First-principles data

| compound | space group | case | functional | remark | result | experiment |
|---|---|---|---|---|---|---|
| MgCd15Zn16Se32 | I-4m2, no. 119 | - | HSEsol | - | calculated band gap 1.82 eV | - |
| Ti6ON5 (131) | C2/m, no. 12 | - | r2SCAN+rVV10 | - | work function 2.65 eV | - |
| SrY15Au16 | Fm-3m, no. 225 | - | r2SCAN | - | volume 23.3 Å³/atom | - |
| V2Mn4Al3 | I4/mmm | - | r2SCAN | - | mean energy of a set of vacancies 1.07 eV | - |
| Ag2HgSiTe4 | I-42m, no. 121 | gap: HSE06, wavelength: 589, thickness: 500 | r2SCAN with independent particles and HSE06's gap | - | spread of the onset of absorption between polarisations 0.20 eV; absorption coefficient at 589 nm 17.92 per μm; limiting solar efficiency of a film 500 nm thick 24.4 %; electronic permittivity by independent particles 10.24 | - |
| PrMgGe | P4/nmm, no. 129 | - | r2SCAN | - | bulk modulus 64 GPa | - |
| gamma-TiAl | P4/mmm | - | the RPA on formation and cohesion (on r2SCAN's orbitals) | from hcp Ti | formation energy by the RPA -0.41 eV per atom | formation enthalpy = -72.7 kJ/mol, or -0.377 eV per atom |
| KBaAsO4 | Pnma | - | G0W0 with spin-orbit coupling | - | calculated band gap 7.23 eV | - |
| AuGeAs | C2, no. 5 | - | HSE06 | - | calculated least direct gap 0.77 eV; calculated band gap with spin-orbit coupling 0.48 eV | - |
| Zr15GaSi16 | C2, no. 5 | - | LDA | - | shear modulus 79 GPa; Young's modulus 201 GPa | - |
| gamma-Fe2WO6 (010) | - | on: anion | r2SCAN+U | - | adsorption energy of H on an anion -0.98 eV | - |
| sigma-phase Ta2Ir (001) | - | - | r2SCAN | - | work function 4.13 eV | - |